Calculated properties

At the r²SCAN level, Sn₄Pd₂Ir₂La₃ (space group Immm) shows a cell volume per atom of 24.2 Å3/atom.
At the r²SCAN level, AuRhNi₂ (space group P4/mmm) shows a cell volume per atom of 13.2 Å3/atom.
At the r²SCAN level, ZnAgCa₂N (space group P2₁/m) shows a cell volume per atom of 19.8 Å3/atom.
According to r²SCAN, CaNi12 (space group I4/mmm) has a cell volume per atom of 11.9 Å3/atom.
At the r²SCAN level, Rb2CaNp3O12 (space group C2/m) shows a cell volume per atom of 18.6 Å3/atom.
At the r²SCAN level, Li2BaCaP2 (space group P-3m1) shows a cell volume per atom of 22.1 Å3/atom.
According to r²SCAN, RuV₂Nb₃ (space group Cmmm) has a cell volume per atom of 15.7 Å3/atom.
At the r²SCAN+rVV10 level, LuTmCs₂S₄ (space group P-3m1) shows a cell volume per atom of 27.4 Å3/atom.
According to r²SCAN, CuMgSr (space group C2/m) has a cell volume per atom of 27.1 Å3/atom.
At the r²SCAN+rVV10 level, Tl2PbCuCl6 (space group I4mm) shows a cell volume per atom of 26.9 Å3/atom.
According to r²SCAN, Ba2SrPoO6 (space group R-3) has a cell volume per atom of 16.9 Å3/atom.
According to r²SCAN, Zn₂Ni₃V (space group P4/mmm) has a cell volume per atom of 11.6 Å3/atom.
According to r²SCAN, ScNi7 (space group Fm-3m) has a cell volume per atom of 11.4 Å3/atom.
According to r²SCAN, Rb₃SiH₇ (space group P4/mbm) has a cell volume per atom of 15.9 Å3/atom.
According to r²SCAN+rVV10, C5H10Cl2O2 (space group Cc) has a cell volume per atom of 9.5 Å3/atom. Experiment gives it a volume of 10.11 Å³/atom (140 K, diffraction).
According to r²SCAN+U+rVV10, AuFe₂Br₈ (space group C2/m) has a cell volume per atom of 30.1 Å3/atom.
According to r²SCAN, GaNi₃ (space group Pm-3m) has a cell volume per atom of 11.1 Å3/atom.
According to r²SCAN, CoLa₂ (space group Pnma) has a cell volume per atom of 26.5 Å3/atom.
According to r²SCAN+rVV10, AgBiSe₂ (silver bismuth selenide) (space group R-3m) has a cell volume per atom of 31.6 Å3/atom. Experimentally, AgBiSe2 (P-3m1) has a volume of 24.80 Å³/atom (diffraction).
At the r²SCAN level, Ni₃MgP₂ (space group C2/m) shows a cell volume per atom of 12.5 Å3/atom.
At the r²SCAN level, Pd₈SbP₂ (space group C2/m) shows a cell volume per atom of 15.3 Å3/atom.
According to r²SCAN+rVV10, BiCsGeTe₃ (space group P2₁/m) has a cell volume per atom of 39.0 Å3/atom.
According to r²SCAN+rVV10, PdMgBa (space group Cmcm) has a cell volume per atom of 30.7 Å3/atom.
At the r²SCAN level, Bi₂InTi₅ (space group I4/mcm) shows a cell volume per atom of 19.5 Å3/atom.